Calculated properties

Calculations on ordered Sn0.5Si0.5O2 (P2, no. 3) with GGA-PBE yield an average bond length from Si to its 4 closest atoms of 1.642 Å.
With PBE+D3(BJ), we obtain for V(K)[0] in potassium (K) (Fm-3m, no. 225) (relative to the pure elements, supercell of 27 atoms) (remark: doubtful: it includes the strain energy of another functional's geometry) an E_f of 0.41 eV. When K (bcc, Im-3m) is measured, the vacancy formation energy is 0.34 eV.
Calculations on a (10-10)-oriented film of zinc telluride (ZnTe) (≈7 Å thick, Te → Se substitution at the outermost Te sites) with HSE yield an E_vac − E_VBM of 6.26 eV.
With r²SCAN, we obtain for ordered Sn0.125Ge0.125Si0.75 (Cm, no. 8) a compression modulus of 84 GPa.
With PBE+D3(BJ), we obtain for Hf3S3Te2Se (P31m, no. 157) a calculated band gap of 0.00 eV.
Calculations on CuAgBr2 (P-4m2, no. 115) with r2SCAN+D4 yield an atomic volume of 25.7 Å³/atom.
Calculations on the (110) surface of rock-salt ZrN (Fm-3m) (9.7 Å film) with GGA-PBEsol yield a workfunction of 2.77 eV. In the lab, ZrN (Fm-3m) shows a work function of 3.9 eV.
Calculations on Bi(Sn) in HfSnS4 (P-3m1, no. 164) (sublattice concentration 1/4) with PBE+D3(BJ) yield a cell length a of 3.660 Å, a c-axis lattice parameter of 11.65 Å, an average distance from the impurity site to the 6 nearest atoms of 2.698 Å and a relative variation of the volume per atom of 1.826 %.
With GGA-PBE, we obtain for H(O) in In2CO (P3m1, no. 156) (sublattice concentration 1/9) a cell length a of 3.725 Å, a c-axis lattice parameter of 5.692 Å, an average distance from the impurity site to the 4 nearest atoms of 2.399 Å and a relative variation of the volume per atom of 0.400 %.
With GGA-PBE, we obtain for Mn3Ge (Pm-3m, no. 221) an electronic DOS in a window of about ±0.2 eV centered on the Fermi energy of 1.106 states/eV per atom, a spin polarisation in the vicinity of the Fermi level of 54.16 % and a maximum site-projected spin moment of 1.778 Bohr magnetons. In experiments on it, the ordered moment is 0.87 μB (powder, for Mn, saturation magnetisation per Mn).
Calculations on a neutral Te vacancy (site 2 of 4) in W3MoSe4Te4 (Pm) (24-atom cell, from the pure elements) with r²SCAN (remark: doubtful: it includes the strain energy of another functional's geometry) yield an E_f of 2.67 eV.
With PET-MAD-S 1.6+D3(BJ) (machine-learned potential), we obtain for Sc4InGa2AlN8 (Cm, no. 8) a transverse sound velocity v_t of the polycrystalline aggregate of 4.821 km s⁻¹ and a Debye characteristic temperature from elastic data of 727.8 K.
With HSE06@PBE, we obtain for ordered Ga0.5Al0.5Sb (Cm, no. 8) a calculated width of the largest electronic gap close to E_F of 1.060 eV and a calculated HOMO-LUMO energy gap ΔE_HL of 1.060 eV.
Calculations on the (100) surface of Ga3As2P (I-4m2) (6.0 Å film) with DFT-LDA yield an E_vac − E_VBM of 5.31 eV.
Calculations on V(Cl)[0] (21-fold site) in Ba2BiSbO4Cl2 (Amm2, no. 38) (relative to the pure elements, supercell of 30 atoms) with GGA-PBEsol (remark: doubtful: it includes the strain energy of another functional's geometry) yield an E_f of 4.09 eV.
With GGA-PBE, we obtain for ordered Si0.625Ge0.375 (P1, no. 1) a volumetric mass density of 3.795 g/cc, a ⟨d_NN⟩ of 2.383 Å, a cell length a of 5.879 Å, a length of lattice vector b of 5.879 Å, a c-axis lattice parameter of 5.879 Å and an average bond length from Si to its 4 closest atoms of 2.415 Å.
Calculations on the (010) ordered Sb2Se1.5Te1.5 surface (C2/m, no. 12) (t_film = 8.3 Å) with PET-OMat-S (machine-learned potential) yield a surface energy γ of 0.17 J/m².
Calculations on PdNi5 (P2/m, no. 10) with MEAM (force field) yield a compression modulus of 187 GPa.
Calculations on the (101) KFe2As2 surface (I4/mmm, no. 139) (t_film = 3.6 Å) with AM05 yield a workfunction of 4.00 eV.
With GGA-PBEsol, we obtain for Sr2HfSnO6 (I4/m) (remark: doubtful: the cell and its end members may not have kept one structure) an E_mix (ref. SrSnO3 and SrHfO3, both I4/mcm) of -15.22 meV per atom.
With GGA-PBEsol, we obtain for La(Sr) in SrCd2As2 (P-3m1, no. 164) (at a (0001) biaxial strain of +1.2% (ordered structure's axes), site fraction 1/6) (remark: doubtful) a substitutional energy of -0.03 eV.
Calculations on the (010) surface of Al2Se3 (Cc) (6.7 Å film) with GGA-PBEsol yield an electron affinity (EA) of 3.90 eV.
With DFT-LDA, we obtain for the (11-20) ordered Ga0.5Al0.5N surface (R3m, no. 160) (t_film = 9.5 Å) an E_vac − E_VBM of 5.94 eV.
With DFT-LDA, we obtain for VCoNiSi6 (I4mm, no. 107) a calculated band gap of 0.00 eV.
Calculations on the (11-20) surface of InAlAsSb (P3m1) (13.0 Å film) with HSE yield an E_vac − E_VBM of 5.29 eV.
Calculations on SnSi5C6 (C2, no. 5) with HSE06@PBE yield a calculated width of the largest electronic gap close to E_F of 2.264 eV and a calculated HOMO-LUMO energy gap ΔE_HL of 2.264 eV.
Calculations on low cristobalite (silica) with MACE-MPA-0 (machine-learned potential) yield a compression modulus of 17 GPa. As measured, it has a bulk modulus of 16.4 GPa (α-cristobalite, 298 K, adiabatic, Voigt-Reuss-Hill average).
Calculations on Al(Si) in beta-silicon nitride (sublattice concentration 1/12) with GGA-PBE (remark: doubtful) yield a total magnetization of the cell of 0.371 Bohr magnetons and a maximum site-projected spin moment of 0.139 Bohr magnetons.
Calculations on the (11-20) Li2TaSbO6 surface (R-3, no. 148) (t_film = 10.4 Å) with PW91 (remark: doubtful: it includes the strain energy of another functional's geometry) yield a surface energy γ of 1.25 J/m².
With GGA-PBE, we obtain for the (010) WCrSi4 surface (C2/m, no. 12) (t_film = 9.4 Å) (remark: doubtful) a workfunction of 4.87 eV.
Calculations on the (11-20) ordered Hf0.5Zr0.5Se2 surface (R-3m, no. 166) (t_film = 7.4 Å) with rev-vdW-DF2 (remark: doubtful) yield an electronic DOS in a window of about ±0.2 eV centered on the Fermi energy of 0.255 states/eV per atom.
With GGA-PBE, we obtain for the (110) ScYN2 surface (P4/mmm, no. 123) (t_film = 14.1 Å) a workfunction of 3.16 eV.